Calculated properties

Zr$_{2}$TaC$_{3}$ (#164) by MACE-MPA-0 (machine-learned potential) => enthalpy of formation -0.84 eV per atom
Sn4S2SeTe (Pm) by hybrid DFT (HSE06) => calculated VBM–CBM gap 0.81 eV
Ga$_{2}$AlPAs$_{2}$ (#156), +0.75% biaxial strain in the (11-20) plane by DFT (r2SCAN) => hole effective mass (harmonic mean over directions) 0.186 m₀, E(ε) − E(0) 1.316 meV/atom, mean in-plane stress (negative in compression) 1.269 GPa
AlBAs$_{2}$ (#160) by AM05 => atomic volume 18.2 Å3/atom
ZrTaCu$_{2}$ (#99), +1% biaxial strain in the (001) plane by DFT (PBEsol) => cell length a 4.498 Å, lattice parameter c 9.329 Å, ρ$_{calc}$ 10.54 g/cm^3, average nearest-neighbor distance ⟨d$_{NN}$⟩ 2.694 Å, minimum first-shell coordination distance d$_{min}$ of Cu 2.640 Å, largest Cu–ligand distance in the first coordination shell 3.394 Å
InB$_{4}$N$_{5}$ (#160) by DFT (PBEsol) (remark: doubtful: the result may have an error that comes from the set-up or the analysis) => mean bond length between the In site and its 4 nearest neighbours 2.534 Å
15R-ZnS (R3m), at 12 GPa by PET-OMat-S+D3(BJ) (machine-learned potential) => atomic volume 17.3 Å3/atom; vs experiment: ZnS (15-layer polytype, R3m) at ambient pressure: volume 19.85 Å³/atom (diffraction)
hexagonal diamond (C) by DFT (PBEsol) => Θ$_{D}$ (elastic) 2240 K; vs experiment: C (diamond, Fd-3m): Debye temperature 1850 K (CVD diamond)